## monoclinic Au3CoNi2O6 in C2/m
r2SCAN+rVV10 results
remark: not the ground state
formation enthalpy: -0.87 eV atom⁻¹

## Al3P2As in Imm2
GFN1-xTB (tight binding) results
shear modulus (VRH average): 35.36 GPa
Young's modulus (Voigt–Reuss–Hill average): 90.69 GPa
Poisson's ratio (Voigt–Reuss–Hill average): 0.282
Vickers hardness (empirical model): 5.340 GPa
longitudinal wave speed cL in a polycrystal: 6.436 km s⁻¹
S-wave velocity of the polycrystalline material: 3.545 km s⁻¹

## tetragonal RbSr2Ca3 in P4/mmm
DFT (PBEsol) results
ρ(300 K): 22.0 micro-ohm cm

## cubic NaLiSeO4 in F-43m
DFT (r2SCAN) results
conduction-band effective mass: 0.62 m_e

## K2NiF4-type Ba2ZrO4, under an applied pressure of 9 GPa
DFT (PBEsol) results
cell volume per atom: 15.5 Å^3/atom
experiment: Ba2ZrO4 (I4/mmm) at ambient pressure: volume 17.16 Å³/atom (diffraction)

## monoclinic K2GaInO4 in P2/m
DFT (r2SCAN) results
static dielectric constant ε0: 12.4

## rhombohedral GeSi8C in R3m
DFT (LDA) results
remark: doubtful: it includes the strain energy of another functional's geometry
formation enthalpy: 0.21 eV atom⁻¹

## hexagonal Zr4C2SbP in P-6m2
HISS results
cell volume per atom: 16.6 Å^3/atom

## orthorhombic ZnPt2In in Pmm2
SCAN results
remark: doubtful: it includes the strain energy of another functional's geometry
formation enthalpy: -0.48 eV atom⁻¹

## orthorhombic MoS3 (molybdenum(VI) sulfide) in Imma, under biaxial strain of -2% in the (001) plane
DFT (PBEsol) results
cell volume per atom: 18.4 Å^3/atom

## rhombohedral CdZnTe2 in R3m
hybrid DFT (HSE06) results
calculated band-gap energy: 1.63 eV

## tetragonal Ca5STe4 in I-4m2
DFT (r2SCAN) results
conduction-band effective mass: 1.11 m_e

## cubic BaTiO3 in Pm-3m
QSGW results
calculated band-gap energy: 3.89 eV
experiment: band gap 3.41 eV (thermal gap from high-temperature equilibrium conductivity (above 600 C), conductivity minimum vs PO2)

## orthorhombic CsYLuF7 in Amm2, constrained to the CsLuScF7 lattice
DFT (LDA) results
calculated direct band gap: 6.029 eV

## monoclinic YGaN2 in P2/m
PET-MAD-S 1.6 (machine-learned potential) results
shear modulus (VRH average): 88.24 GPa
Young's modulus (Voigt–Reuss–Hill average): 226.7 GPa
Poisson's ratio (Voigt–Reuss–Hill average): 0.284
longitudinal wave speed cL in a polycrystal: 6.781 km s⁻¹
S-wave velocity of the polycrystalline material: 3.721 km s⁻¹
Debye temperature ΘD from the average sound velocity: 537.1 K

## triclinic Li2CaMgBr4Cl2 in P1, -2% uniaxial deformation along [010]
DFT (r2SCAN) results
longest Ca bond length in the first coordination shell: 2.929 Å
average transverse strain: 0.609 %

## MoRh2 in Cmcm
SCAN results
remark: doubtful: it includes the strain energy of another functional's geometry
formation enthalpy: -0.24 eV atom⁻¹

## hexagonal YAu5 in P6/mmm
hybrid DFT (HSE06) results
compression modulus: 123 GPa

## trigonal Pt3SSe2Te3 in P3m1
HSE06+D3(BJ) results
cell volume per atom: 20.6 Å^3/atom

## monoclinic AuPS2 in Cm
MGGAC results
hole effective mass (harmonic mean over directions): 0.885 m_e

## orthorhombic Ag2CdSiS4 in Pmn21, under biaxial strain of +1.2% in the (010) plane
hybrid DFT (HSE06) results
calculated band-gap energy: 2.22 eV
experiment: unstrained Ag2CdSiS4 (Pmn21): band gap 2.56 eV (powder, diffuse reflectance)

## monoclinic SnGe5S2Te4 in Cm, +1% uniaxial deformation along [100]
hybrid DFT (HSE06) results
calculated band-gap energy: 0.65 eV

## monoclinic Cu3AgIn in Cm, under an applied pressure of 20 GPa
DFT (LDA) results
remark: doubtful: it relaxed to a cell whose proportions differ from the given one's by over 8%
density of states N(E) averaged over approximately EF ± 0.2 eV: 0.260 states/eV per atom

## LaCuAl6 in P4/mmm
DFT (PBEsol) results
formation enthalpy: -0.28 eV atom⁻¹